Calculated properties

| formula | symmetry | case | method | remark | result | observed |
|---|---|---|---|---|---|---|
| In1 Nb1 O4 | Cmmm | biaxially strained by +2% in the (001) plane, cell otherwise fixed | GGA-PBEsol | - | hole mass (harmonic mean over directions) 1.997 m_e; energy relative to the unstrained cell 10.64 meV/atom; mean in-plane stress, positive in tension 7.042 GPa | - |
| O2 Si1 | Pna21 | +1.2% uniaxial strain parallel to [001] | PET-OMAD-S (machine-learned potential) | - | volume 15.3 Å³/atom | unstrained O2 Si1 (P3221): volume = 13.03 Å³/atom (diffraction) |
| Co1 Fe1 Ni1 | I4mm | biaxial ε∥ = -1%, (100) plane | GGA-PBE | - | density of states within about 0.2 eV of the Fermi level 1.110 states/eV per atom; mean Fermi velocity 2.620 10⁵ m/s; spin polarisation near the Fermi level -69.27 %; largest spin moment on one atom 2.589 μB; energy relative to the unstrained cell 2.088 meV/atom; mean in-plane stress, positive in tension -3.101 GPa | - |
| ordered ZnS0.75Se0.25 | P3m1 | biaxially strained by +1.5% in the (11-20) plane, cell otherwise fixed | HSE06@PBE | - | computed band gap 2.52 eV | - |
| rhombohedral BaTiO3 | R3m | - | GGA-PBEsol | doubtful | hole mass (harmonic mean over directions) 1.146 m_e | - |
| ordered Ge0.875Si0.125 | P3m1 | - | PET-MAD-S 1.6 (machine-learned potential) | - | volume 22.6 Å³/atom | - |
| As2 Ni1 V1 | Pmn21 | +0.8% uniaxial strain parallel to [100] | GGA-PBEsol | - | longest distance from Ni to its first shell of neighbours 2.932 Å; mean transverse strain -0.244 % | - |
| B2 Cr2 Ni1 | Cmcm | - | GGA-PBE | - | magnetic moment 0.01 μB/atom | - |